Computed values

- Nb₂CN in R3̄m, #166: r2SCAN cell length a 3.149 Å, cell length c 15.47 Å
- VMoO₅ in P4/n, #85, nanosheet, 1 layer thick: rVV10 electron affinity χ 5.8 eV
- Ti2GaAl in Pmmm, (110) surface, 9.3 Å film: vdW-DF-cx DOS near E_F (about ±0.2 eV) 1.104 states/eV per atom
- WS₂, neutral S-on-W antisite defect in a sheet, 36-atom host supercell, S-rich regime: PBE (remark: doubtful: it includes the strain energy of another functional's geometry) defect formation energy 3.9 eV
- Pd₂TeS₃ in P2₁, #4, (001) facet, 18.6 Å slab: r2SCAN (remark: doubtful: the cells may differ in a second way, such as a distortion that only some of them made, so their differences needn't come from the stated change) DOS near E_F (about ±0.2 eV) 0.326 states/eV per atom
- InGaPAs in Pmm2, #25, neutral As-on-P antisite defect, relative to the pure elements, supercell of 32 atoms: LDA (remark: doubtful: it includes the strain energy of another functional's geometry) defect formation energy 0.0 eV
- cubic HgTe in F4̄3m, #216, (110) facet, 11.6 Å slab: PBEsol electron affinity χ 4.4 eV [expt.: HgTe (F-43m): electron affinity 5.5 eV]
- Co₃Ge₂ in P6̄m2, #187, (112̄0) facet, 3.9 Å slab: PBEsol average nearest-neighbor distance ⟨d_NN⟩ 2.379 Å, film thickness measured between the outermost atomic centers 2.347 Å, shortest nearest-neighbor distance 2.363 Å
- zinc blende InSb: LDA (remark: doubtful: it includes the strain energy of another functional's geometry) formation energy -0.1 eV atom⁻¹ [expt.: formation enthalpy -30.5 kJ/mol (cubic, 298 K)]
- Ga₅AsSb₄ in I4̄, #82: PBEsol volume per atom 27 Å^3/atom
- zinc blende InBi: PBEsol (remark: doubtful) DOS near E_F (about ±0.2 eV) 0.089 states/eV per atom
- MgCdAl2Ga2O8 in Imm2: PBEsol volume per atom 11 Å^3/atom
- ZrTiN₂ in P4/mmm, #123, (110) facet, 4.5 Å slab: PBE WF 2.5 eV
- SiC in P6₃/mmc, #194: PBEsol formation energy 0.5 eV atom⁻¹ [expt.: SiC (cubic, beta, F-43m): formation enthalpy -65.3 kJ/mol (298.15 K)]
- K₂Au₃, thin (100)-oriented layer, thickness of about 7 Å, with substitution of the outermost Au by Ni: PBEsol WF 2.8 eV
- Zn4SnGeSi2O12 in R3: PBE+D3(BJ) (remark: doubtful: it includes the strain energy of another functional's geometry) formation energy -1.8 eV atom⁻¹
- zinc-blende GaAs in F-43m, (110) surface, 8.1 Å film: SCAN electron affinity χ 3.9 eV [expt.: electron affinity 4.07 eV (single crystal, (110) face, photoelectric threshold minus gap)]
- C, P substitutional in a sheet, x_P = 3.12%: PW91 net μ_spin per cell 0.999 Bohr magnetons, maximum spin magnetic moment on a single atom 0.138 Bohr magnetons
- rhombohedral LaAlO₃ in R3̄c, #167: SevenNet-0 (machine-learned potential) VRH shear modulus G 59.96 GPa, E_Hill 161.2 GPa, elastic constant C11 259.0 GPa, elastic constant C12 164.1 GPa, elastic constant C13 94.64 GPa, elastic constant C33 331.5 GPa [expt.: C11 337 GPa (Brillouin scattering and ultrasound), C12 151 GPa (Brillouin scattering and ultrasound), C13 93 GPa (Brillouin scattering and ultrasound), C33 411 GPa (Brillouin scattering and ultrasound)]
- Y₂Sc₃N₅ in C2/m, #12, (100) facet, 9.5 Å slab: PBE average nearest-neighbor distance ⟨d_NN⟩ 2.105 Å, film thickness measured between the outermost atomic centers 8.216 Å, shortest nearest-neighbor distance 1.954 Å
- MnBi in P6₃/mmc, #194, (101̄0) facet, 11.0 Å slab: r2SCAN (remark: doubtful) degree of spin polarisation around E_F -3.35 %
- thortveitite-type In₂Ge₂O₇: PBEsol volume per atom 13 Å^3/atom [expt.: volume 12.54 Å³/atom (diffraction)]
- GeSi₁₁ in P3m1, #156, neutral Si vacancy (site 9 of 11), 36-atom simulation cell: r2SCAN (remark: doubtful) net μ_spin per cell 0.125 Bohr magnetons, maximum spin magnetic moment on a single atom 0.021 Bohr magnetons
- In2TeS in Pmn21, (100) surface, 6.3 Å film: SevenNet-0 (machine-learned potential) specific surface energy 0.3 J/m^2